Simulation summary

Formula  Space group  Case  experimental value  Method  Remark  Result
Pd2CoNi  Fm-3m  at 6 GPa  -  DFT (PBEsol)  -  density of states within about 0.2 eV of the Fermi energy 1.262 states/eV per atom; avg. Fermi velocity v_F 2.421 10⁵ m/s; spin polarization near E_F -71.00 %; highest spin moment of any atom 2.037 Bohr magnetons
NbMoN2  P-6m2  -  -  DFT-LDA  -  mean atomic volume 9.9 Å^3/atom
tetragonal W5Si3  -  uniaxial strain ε = +2% along [001]  -  PET-OMAD-S (machine-learned potential)  -  strain-induced change in total energy 5.102 meV per atom; σ (uniaxial, tension positive) 5.587 GPa
Fe3NiB2  Fmm2  +1.12% shear strain between [001] and [100]  -  AM05  -  net magnetic moment μ 0.99 Bohr magnetons per atom
monoclinic Mg3Zn2O5  C2/m  -  -  rigid-ion Morse (force field)  -  mean atomic volume 9.3 Å^3/atom
tetragonal SrY2Si2  P4mm  -  -  RPBE  doubtful: so small a gap may close between the k-points  computed E_gap 0.04 eV
HfWO5  Pmn21  -  -  DFT (PBEsol)  -  electron effective mass 0.67 m_0
trigonal GaAlSb2  P3m1  -  -  DFT (PBEsol)  -  density 4.913 g/cm3; average distance from each atom to its closest neighbor 2.650 Å; lattice parameter a 4.320 Å; lattice parameter c 7.115 Å; mean bond length between the Sb site and its 4 nearest neighbours 2.653 Å
rhombohedral CdZnSSe  R3m  -  Cd0.5Zn0.5S0.5Se0.5 (wurtzite, P63mc): band gap 2.43 eV (film, 300 K, optical transmission)  HSE06@PBE  -  computed E_gap 1.53 eV
hexagonal LaRu3Si2  P6/mmm  (0001) biaxial strain, ε = -2.4%  -  DFT (PBEsol)  -  ε_⊥ (normal to the (0001) plane) 2.779 %
tetragonal BaMo2As2  I4/mmm  -  -  DFT (PBE)  -  lowest Γ-point phonon frequency excluding acoustic modes (imaginary reported as negative) 78.97 cm⁻¹
monoclinic HfTiO4  P2_1/c  uniaxial strain ε = +1% along [100]  -  PET-MAD-S 1.6 (machine-learned potential)  without LO-TO splitting  highest Γ-point phonon frequency 793 cm⁻¹